DFT results

Compound	Space group	Case	Theory	Remark	Result	experiment
aqueous cleavage of the Si-O bond of Si(OH)3-OCH3 (a cluster model of deposited SiO2) by water	-	3 additional explicit water molecules, pure water, associative mechanism	PBE0-D3(BJ)/SMD//B3LYP-D4	this method missed its lab check	ΔG(separated reactants → product complex) at 25 °C 4.3 kJ mol⁻¹	-
fluorinated monoclinic HfO2(-111) surface (18.3 F/nm²)	-	surface F atom (bonded to Hf, and to Mo of the adsorbate; 0.6 Å below the adsorbate-free surface's top heavy atom) beside intact adsorbed MoO2Cl2, at a coverage of 0.76/nm²	r2SCAN+rVV10	the surface is metastable, as it has a lower form; a bond of the surface opens	bonded F–Hf distance 1.98 Å; d(F–Mo_ads) 2.34 Å	-
Li2AuGa	F-43m	-	RPBE	-	a 6.3134 Å	a = 6.188 Å
the Σ67 (337)[1-10] symmetric tilt grain boundary in fcc Ag	-	-	PBEsol	not checked against measurements; a lower structure may exist; the work of separation may be too high; may not be converged; may depend on the cell's size	work of separation per unit area 1.91 J m-2	-
an isolated pair of neutral Rb and Xe atoms	-	lowest electronic state found, head-on collision, by centre-of-mass energy	scalar-relativistic r2SCAN	not checked against measurements	distance of closest approach at 1 eV 2.826 Å; distance of closest approach at 3 eV 2.469 Å; distance of closest approach at 10 eV 2.066 Å; distance of closest approach at 30 eV 1.689 Å; distance of closest approach at 100 eV 1.286 Å; distance of closest approach at 300 eV 0.970 Å	-
amorphous SiO2 with 4.1×10¹⁴ OH/cm²	-	H2O adsorbed on a full inhibitor layer of 2,2,6,6-tetramethyl-3,5-heptanedione (enol) (bound by Hthd + OH* → C11H19O2* + H2O; 1.4 per nm²), supercell area 1.45 nm², p_gas = 10 Pa	transition-state theory on r2SCAN+rVV10	this method missed its lab check on layers' densities and losses; one patch of a glass that a learned potential made; the reference surface relaxed to a lower form; the slab has a lower form	log10 of the equilibrium site occupancy (fraction of sites) by the intact molecule at 250 °C, neglecting reactions -6.9	-
cubic InAs	No. 216	Li_In center, charge state -2	HSE06	-	isotropic on-site force constant of Li 3.5 eV/Å²	-
amorphous InGaZnO_x (In/Ga/Zn molar ratio 1/1/2)	-	O atom (bonded to 2 In and 2 Zn; 3.79 Å from the defect) at interstitial H (charge -1; as a hydroxyl; nearest metals Zn at 2.4 Å, Zn at 2.4 Å, Zn at 2.5 Å, Ga at 2.8 Å and In at 3.0 Å)	HSE06 on r2SCAN geometries	such values missed their lab check; a learned potential made the glass; it may ionize in a larger cell; metals trap two of the electrons, and in HSE06 such forms are almost never as stable as charge +1	C_Q(¹⁷O) -2.06 MHz	-
single gas-phase pair of neutral Ir atoms	-	lowest electronic state found, classical scattering, repulsive part of the potential, vs. center-of-mass energy	scalar-relativistic Hartree-Fock	not checked against measurements	diffusion cross section at 100 eV 5.32 Å²; diffusion cross section at 300 eV 3.64 Å²; diffusion cross section at 1000 eV 2.23 Å²; diffusion cross section at 3000 eV 1.32 Å²	-
amorphous hydrogenated silicon nitride (SiN:H) with 20 atomic percent hydrogen (simulation cell Si44N62H26)	-	reaction Si-N + NH3 → Si-NH2 + H-N of one molecule with one Si-N bond, one bond picked for low TS energy, r = 1.78 Å, attacked Si coordination: 1 H + 3 N, leaving N coordination: 3 Si (107°, 120° to the bond)	rev-vdW-DF2 on r2SCAN+rVV10 geometries	the same calculation in r2SCAN+rVV10 missed its lab check on reaction energies; the glass is a bond-switching model	reaction energy ΔE referenced to the isolated molecule and the bare glass, negative if favorable -0.71 eV	-
bixbyite Sc2O3	-	V_O center, charge 0, atom: O with 4 Sc at 2.10 to 2.14 Å, 2.7 Å from the defect	r2SCAN ΔSCF	such values missed their lab check	O 1s core-level shift (CLS) referenced to the ideal bulk crystal -0.01 eV; O 1s initial-state CLS vs. defect-free bulk 0.08 eV; core-hole screening component of the oxygen 1s XPS chemical shift vs. the defect-free crystal -0.09 eV	-
polar orthorhombic (Pca21) ZrO2 with Y on 12.5% of the cation sites and F on 6.25% of the anion sites	-	stress-free, one quasi-random Zr28Y4O60F4 cell, single domain, axis 1 the long one and 3 along the polarization as counted from fluorite	PBEsol	not checked against measurements	d33 -2.2 pm/V; d31 -1.8 pm/V; d32 -2.5 pm/V; d15 -2.4 pm/V; d24 9.2 pm/V; d33,f piezo coefficient of a clamped thin film (c-axis direction) -3.63 pm/V	-
Si4O5N2 layer on the (001) surface of silicon	-	Si atom (bonded to 3 O at 1.61 to 1.63 Å and 1 N at 1.71 Å; 5.3 Å into the amorphous Si4O5N2 from the interface) in a stack	PBEsol ΔSCF on HSE06 geometries	atoms' shifts narrowly missed their lab check; one small model of the interface; the frozen core made Si's shifts 12% too large in test molecules; includes this model's interface dipole	Si 2p CLS vs. mean BE inside the Si 3.30 eV; initial-state ΔBE(Si 2p) vs. mean line in the Si interior 1.32 eV; ΔBE(Si 2p) from final-state screening (vs. silicon interior average) 1.98 eV	-
model 3 of a 4H-SiC slab with SiO2-covered polar surfaces	-	O atom (bonded to 2 Si at 1.57 to 1.58 Å with an angle of 156°; 3.8 Å from the defect's centre; 2.8 Å into the amorphous SiO2 from the interface at the Si face (0001) of 4H-SiC) at a Si dangling bond (backed by three C) with added F (charge 0; 0.1 Å into the amorphous SiO2 from the interface at the Si face (0001) of 4H-SiC) in a stack	HSE06 ΔSCF	atoms' shifts narrowly missed their lab check; one small model of the interface	EB(O 1s, with defect) − EB(O 1s, same atom without defect) -0.05 eV	-
reaction 2 Ru(Me-amd)2(CO)2(g) + 9 SiH2Cl2(g) → Ru2Si3(s) + 6 SiHCl3(g) + 4 CH3NCCH2(g) + 4 HCN(g) + 4 CO(g) + 12 H2(g)	-	Me-amd: N,N'-dimethylacetamidinate	CCSD(T) with measured sublimation enthalpies and rev-vdW-DF2's formation energy of the solid	-	ΔH_rxn(298 K) 10.07 eV	-
gaseous MoCpH(CO)	-	name: carbonyl(cyclopentadienyl)hydridomolybdenum	ωB97M-V//ωB97X-D3(BJ)	not checked against measurements	vertical IE 6.87 eV; AIE 6.66 eV; EA_vert 0.88 eV	-
scandium iridium germanide (ScIrGe)	No. 62	r2SCAN cell and atomic positions, with c > a > b	LAK	-	specific Sharvin conductance, (111) plane 0.151 ×10¹⁵ S/m²	-
PtAl2 intermetallic	No. 225	off-center O_Al	r2SCAN + defect scattering theory	not checked against measurements; a host atom left its site as it relaxed; spin-orbit coupling would change it	residual resistivity per atomic percent in the dilute limit 13.9 μΩ cm per at.%	-
monoclinic (P21/c) Hf0.5Zr0.5O2 with Ga on 9.38% of the cation sites and V on 9.38% of the cation sites	-	stress-free, one quasi-random Hf13Zr13Ga3V3O64 cell	LDA	not checked against measurements	calculated band gap (counting any defect levels) 1.9 eV	-
Zr2Si	I4/mcm	Si vacancy	r²SCAN	not checked against measurements; a lower path may exist	in-plane migration volume ΔVm (basal plane) 20.1 Å^3; in-plane attempt frequency ν* (Vineyard), basal plane 38 THz; unstable-mode frequency (magnitude) at the saddle point for a jump in the ab plane 1.5 THz	-
clean (10-10)-oriented InN surface	-	reaction GaCH3(g) → GaCH3* (adsorption of a growth species), 1.61 nm² supercell	HSE06-D3(BJ)//r2SCAN+rVV10	not checked against measurements	adsorption energy E_ads (negative if bound) -3.02 eV	-
bare anatase TiO2(101) slab	-	ordered monolayer of the phosphonic acid C12H11O3P (R-PO(OH)2 → RPO3H* + H*, R = biphenyl-4-yl, H* on a surface anion), coverage 5.17 molecules nm⁻², 2 per surface cell	r2SCAN+rVV10 on rev-vdW-DF2 geometries	this kind of calculation missed its lab check; such changes were mostly too negative; not every molecule is bonded to the surface; protons moved, so the layer isn't quite the equation's product	coating-induced vacuum level shift without band bending -1.75 eV	-
the Σ21 (541)[-111] symmetric tilt grain boundary in fcc Cu	-	-	PBEsol	not checked against measurements	work of separation per unit area 3.06 J m-2	-
pristine Ru(0001)	-	inhibitor layer of bis(dimethylamino)dimethylsilane (bound by SiMe2(NMe2)2 → SiC6H17N2* + ½ H2), surface cell area 1.57 nm²	RPBE//r2SCAN+rVV10	r2SCAN+rVV10 missed its lab check on layers' densities and losses	saturation coverage, until sites run out or further molecules gain over 1.5 eV less than the first 1.9 molecules per nm²	-
aqueous-phase ligand exchange between [B(OH)3] and C2H2O4 yielding [B(C2O4)(OH)(H2O)] + H2O	-	ligand, in any protonation state: oxalate	PBE0-D3(BJ)/SMD//B3LYP-D4 with no outer waters	not checked against measurements, and ωB97M-V/SMD's mean absolute error on binding constants is 8.1 log units	decimal logarithm of the equilibrium constant K at 25 °C -4.7	-
pristine Mo(110)	-	dicarbonyl(cyclopentadienyl)(ethyl)ruthenium adsorbed, surface cell area 1.12 nm²	r2SCAN+rVV10	-	shortest adsorbate–surface C–Mo distance (C of the adsorbate, Mo of the surface) 2.04 Å; shortest adsorbate–surface O–Mo distance (O of the adsorbate, Mo of the surface) 2.18 Å; shortest adsorbate–surface Ru–Mo distance (Ru of the adsorbate, Mo of the surface) 2.84 Å; max. Δd/d0 of the molecule's C-O bonds on adsorption 16 %; total Bader charge of the adsorbed molecule -2.15 e	-
the aqueous cleavage of the Si-Si bond of Si(SiH3)2F-SiH3 (a cluster model of silicon) by HF	-	3 further explicit waters, etchant at 1 mol/L, associative path	ωB97M-V/C-PCM//B3LYP-D4	this method missed its lab check; the vibrations don't confirm a saddle	maximum Gibbs energy rise from the reactants or any minimum to a later transition state at 25 °C 100.2 kJ mol⁻¹; log10 k (Eyring, per bond, k in s⁻¹, 25 °C, 1 M etchant) -4.8	-
[CoF3(OH)(H2O)2]⁻ anion in water	-	singlet octahedral complex	ωB97M-V/SMD//B3LYP-D4 with no outer waters	a species may have a lower form	E_HOMO -9.900 eV; ε_LUMO (orbital may be diffuse) 0.677 eV; continuum solvation energy -365.6 kJ mol⁻¹; electric dipole moment with respect to the center of mass 9.21 D	-
germanium (100) surface in the 2×1 reconstruction with one bromine atom at each end of every dimer	-	etch step (*Ge)2GeBr2 + HBr(g) → (*Ge)GeBr3 + *GeH (HBr breaking the Ge-Ge back bond; once the site has reacted with 1 Br2), cell area 1.28 nm²	HSE06-D3(BJ)//r2SCAN+rVV10	not checked against measurements; includes the strain of a crowded layer; one ligand starts as a bridge to another atom; other bonds change too	product energy minus the sum of the isolated reactant energies 1.56 eV	-
YF3(010)	-	ligand transfer F* + BCl3 → Cl* + BFCl2, which hands Cl to a top Y atom (originally bonded to 8 F), 1.66 nm² cell	r2SCAN+rVV10	-	bond distance of the new Cl–Y bond in the final state 2.73 Å	-
a-InGaZnO4 (low density, 5.53 g/cc)	-	Zn atom (bonded to 4 O; 3.56 Å from the defect) at interstitial H (charge -1; as H on metal; nearest metals Ga at 1.5 Å, Ga at 2.5 Å, Ga at 2.6 Å, Zn at 3.2 Å and Ga at 3.4 Å)	LAK on r2SCAN geometries	such values missed their lab check; a learned potential made the glass; usually not the lowest form at this charge; includes a lasting rearrangement of the glass	⁶⁷Zn quadrupole coupling C_Q (eQV_zz/h) -19.1 MHz	-
an isolated pair of neutral Cl and Pb atoms	-	lowest electronic state found, relative to the separate atoms	scalar-relativistic Hartree-Fock	not checked against measurements; lacks spin-orbit coupling, which matters here	pair interaction energy at an interatomic distance of 1.6 Å 14.40 eV; pair interaction energy at an interatomic distance of 1.8 Å 4.557 eV; pair interaction energy at an interatomic distance of 2 Å 0.059 eV; pair interaction energy at an interatomic distance of 2.2 Å -1.808 eV	-